Calculated properties

Crystal  Symmetry  System  measured  Method  Result
Ge4Te2SeS  Cm  -  -  HSE06 hybrid DFT  theoretical E_g 0.94 eV
CoGe (cobalt monogermanide)  P-62m  -  CoGe (P213): resistivity 120 μΩ cm (300 K)  DFT (PBEsol)  bulk resistivity at room temperature 6.2 uOhm cm
Cs2PoI6  Fm-3m  -  -  r2SCAN+rVV10  crystallographic density D_x 5.01 g/cm³; formation energy with respect to competing phases -84 meV atom⁻¹; cohesive energy of the solid 2.43 eV atom⁻¹
CsHBr2  I4/mcm  -  -  r2SCAN+rVV10  volume per atom 33.4 Å³ per atom
CaIn2Sn  P4/mmm  wavelength: 532, thickness: 10  -  DFT (PBEsol)  lowest of the three principal plasma energies 7.51 eV; R at 532 nm 77 %; plasmonic FOM (−Re ε/Im ε) at 532 nm 1.39; perceptual lightness L* 91; CIE a* 1; b* component in CIE L*a*b* color space 1
BiSbF6  R3  -  -  r2SCAN+rVV10  magnetic moment 0.00 μ_B/atom
LiAsF6  Fm-3m  -  -  r2SCAN+rVV10  theoretical E_g 6.44 eV
CaNbO3(OH)  Pca2_1  -  -  r2SCAN meta-GGA  total (electronic + ionic) dielectric constant 20.4
KMgHF2  P4/mmm  -  -  an optimally tuned hybrid (PBE-based)  excess of the minimum direct energy gap over E_g as predicted by the optimally tuned hybrid 0.26 eV; tuned amount of Fock exchange in the short range 54.5 %; spread of the WF selected for tuning 2.16 Å²
CdI2-type manganese iodide  -  -  MnI2 (P-3m1): band gap 4.4 eV (film, 1 layer, scanning tunnelling microscopy and spectroscopy)  HSE06 hybrid DFT  theoretical E_g 3.62 eV
CdSb7As  P3m1  -  -  DFT (PBEsol)  volume per atom 27.7 Å³ per atom
TaW4SiB2  I4/mcm  -  -  r2SCAN meta-GGA  magnetic moment 0.00 μ_B/atom
LaCoGe3  I4mm  -  -  isotropic Eliashberg theory in PBEsol  superconducting critical temperature T_c from the isotropic Eliashberg equations 0.0 K
V2IrBe3  R-3m  -  -  phonons alone in r2SCAN, at 300 K  electron λ_mfp (300 K, r2SCAN) 3.3 nm
MoP4 (molybdenum tetraphosphide)  C2/c  -  -  r2SCAN meta-GGA  crystallographic density D_x 4.48 g/cm³; cohesive energy of the solid 4.23 eV atom⁻¹; D(E_F) 0.06 per eV per atom
Ti3IrC2  P6_3/mmc  -  -  r2SCAN meta-GGA  solar-weighted absorptance of a planar surface 42 %; plasmonic FOM (−Re ε/Im ε) at 633 nm 0.24; R at 633 nm 61 %; visible light transmittance of a film 10 nm thick 24 %; polarization-dependent reflectance difference (633 nm) 5 points; ω_p,mid/ω_p,max (principal values) 1
KNaRh2O4  P2/m  -  -  r2SCAN meta-GGA  modulus of rigidity (G) 72 GPa; Young's modulus E 182 GPa
YPd2Be3  P6/mmm  -  -  r2SCAN meta-GGA  volume per atom 14.2 Å³ per atom
cubic GeTe  Fm-3m  -  density 6.19 g/cm³ (β, cubic); GeTe (R3m): cohesive energy 589 kJ/mol, or 3.05 eV per atom (heats of formation)  r2SCAN+rVV10  crystallographic density D_x 6.33 g/cm³; cohesive energy of the solid 3.30 eV atom⁻¹
Pr2MgAu5Hg2  R-3m  -  -  r2SCAN meta-GGA  crystallographic density D_x 12.59 g/cm³; formation energy with respect to competing phases 55 meV atom⁻¹; D(E_F) 0.46 per eV per atom
Ag2PbBr4  I4/mmm  -  -  r2SCAN meta-GGA  theoretical E_g 1.62 eV
CaZn(SeO3)2  P2_1/c  -  -  r2SCAN meta-GGA  highest zone-centre vibrational wavenumber excluding the longitudinal-optical (LO) shift 787 1/cm; frequency of the most intense Raman mode in the 700–1400 cm⁻¹ range 762 1/cm; scattering efficiency S of the strongest band at Raman shifts from 700 to 1400 cm⁻¹ 501.2 10⁻⁹ per cm and steradian; combined scattering efficiency of all Raman peaks from 700 to 1400 cm⁻¹ (longitudinal optical phonons omitted) 528.2 10⁻⁹ per cm and steradian; integrated intensity of the strongest Raman peak between 700 and 1400 cm⁻¹ relative to the whole spectrum 56 %
Hg2As3Br  C2/c  temperature: 300  -  r2SCAN+rVV10  four-phonon (4ph) share of scattering among the phonons responsible for heat transport at room temperature from the Peierls–Boltzmann equation in r2SCAN 26 %; MFP below which phonons contribute 50% of κ_lat at room temperature (r²SCAN, BTE) 18.8 nm
Ba13Sn8Si6As22  I-42m  -  -  r2SCAN+rVV10  crystallographic density D_x 5.29 g/cm³; formation energy with respect to competing phases -10 meV atom⁻¹; cohesive energy of the solid 3.98 eV atom⁻¹